Computed values

- In₄Al₃P₇ (R3m, rhombohedral): PET-MAD-S 1.6 (machine-learned potential) G_VRH 36.34 GPa, E_Hill 93.09 GPa, elastic stiffness constant C11 125.7 GPa, elastic stiffness constant C12 47.63 GPa, elastic stiffness constant C13 37.26 GPa, elastic stiffness constant C33 141.1 GPa
- GeC₃O₈ (C2, monoclinic), uniaxial strain ∥ [100]: +3%: r2SCAN maximum first-shell bond length around carbon 1.477 Å, mean transverse strain ε_trans -0.710 %
- Sn₂GeC (P3m1, trigonal): SevenNet-l3i5 (machine-learned potential) G_VRH 20.73 GPa, E_Hill 56.65 GPa, elastic stiffness constant C11 90.84 GPa, elastic stiffness constant C12 51.12 GPa, elastic stiffness constant C13 57.45 GPa, elastic stiffness constant C33 136.4 GPa
- Ta₃RuCo₂Si₃ (Pmma, orthorhombic): PBE magnetic moment per atom 0.13 Bohr magnetons per atom
- Mo₂SSeTe₂ (P6̄m2, hexagonal), P6̄m2 site ordering, fraction of unlike pairs = 14%: r2SCAN (remark: doubtful: it includes the strain energy of another functional's geometry) energy relative to the ordered P3m1 structure 0.696 meV atom⁻¹
- bcc Nb, 2 GPa: PET-MAD-S 1.6 (machine-learned potential) mean atomic volume 17.9 A^3/atom [experiment: Nb (Im-3m) at ambient pressure: volume 18.07 Å³/atom (diffraction)]
- Ti₂SSe₂Te (P3m1, trigonal): PBE+D3(BJ) mean atomic volume 21.6 A^3/atom
- Ag2Li4BiSb (P4/nmm), +0.5% uniaxial strain along [100]: LDA density of states within about 0.4 eV of the Fermi energy 0.172 states/eV per atom, E_strain 0.042 meV atom⁻¹, uniaxial tensile stress (negative in compression) 0.388 GPa
- In₄S (P4̄2₁c, tetragonal): r2SCAN (remark: doubtful: it includes the strain energy of another functional's geometry) heat of formation -0.08 eV/atom
- SnCO₄ (Cc, monoclinic): r2SCAN+rVV10 calculated electronic band gap 2.19 eV
- TaN (P63mc): r2SCAN Debye temperature from elastic constants 358.8 K
- Ga2AlN3 (Cm), +1.5% uniaxial strain along [100]: PBEsol a-axis length 11.79 Å, b-axis length 3.150 Å, length of lattice vector c 7.460 Å, mass density 5.176 g/cm^3, mean nearest-neighbour distance 1.920 Å, minimum distance from Ga to its nearest neighbors 1.934 Å
- BiInGa₂O₆ (R3̄, rhombohedral), R3̄ site ordering, fraction of unlike pairs = 0%: HSE06@PBE calculated electronic band gap 3.97 eV
- ReTiMo₂Te₈ (Pmm2, orthorhombic): PBE (remark: doubtful: it includes the strain energy of another functional's geometry) heat of formation -0.17 eV/atom
- 3R-WSe2 (R3m): rVV10 mass density 8.848 g/cm^3, mean nearest-neighbour distance 2.574 Å, a-axis length 3.355 Å, length of lattice vector c 19.74 Å, average nearest-neighbor distance at the 3-coordinate Se site 2.574 Å [experiment: WSe2 (P63/mmc): density 9.2 g/cm³]
- InPb4Te5 (I4/mmm), -3% uniaxial strain along [100]: vdW-DF-cx calculated electronic band gap 0.00 eV